First-principles data

| crystal | space group | system | method | remark | calculated band gap [eV] | observed |
|---|---|---|---|---|---|---|
| B2 RuZr | Pm-3m | - | LAK | - | 0.00 | - |
| orthorhombic AsGaPTl | Pmm2 | (001)-plane biaxial strain: -0.75% | mBJ | - | 0.25 | - |
| tetragonal Al6BGaP8 | P-42m | - | PBE0@PBE | - | 2.67 | - |
| Se2W | - | freestanding sheet, in-plane uniaxial ε = +6%, ⊥ shortest lattice translation, other dimensions kept constant | HSE06 | - | 0.00 | - |
| W3ReS5Se3 | P3m1 | - | LDA | - | 0.00 | - |
| Ga2SeTe | - | freestanding sheet, uniaxial strain of +4.5% parallel to the shortest primitive vector | HSE06 | - | 1.75 | - |
| W2C | Pbcn | - | PBE | - | 0.00 | band gap = 0 eV (orthorhombic, metallic, no gap) |
| monoclinic CdO3Sn | C2/m | - | PBEsol | - | 0.40 | CdO3Sn (Pnma): band gap = 3.0 eV (powder) |
| NTi | - | uniaxially strained by -1% along [001] | PBE+D3(BJ)-ATM | - | 0.00 | unstrained NTi (rock-salt (B1), Fm-3m): band gap = 0 eV (a metal, no gap) |
| trigonal AlGaN3Sc | P3m1 | [1-100], [11-20] shear strain component = +5.4% | HSE06 | - | 2.31 | - |
| ScIrSi3 | I4mm | on the lattice of LaIrSi3 | LDA | - | 0.00 | - |
| KCO2 | Pbam | +1.5% shear strain between [010] and [001] | HSE06 | - | 4.47 | - |
| cubic CoTi | Pm-3m | (001) biaxial strain, ε∥ = +1.5%, ε⊥ = 0 | r2SCAN | - | 0.00 | unstrained CoTi (Pm-3m): band gap = 0 eV (a metal, no gap) |
| trigonal AlBaHSi | P3m1 | - | GW (G0W0 from PBE) | doubtful: the step to a band edge, which was taken from another method's bands, may not hold here | 0.97 | - |
| orthorhombic AgMgN | Pnma | uniaxially strained by +1.6% along [100] | PBE | - | 0.00 | - |
| GeS2 | - | freestanding sheet | PBE | - | 1.35 | - |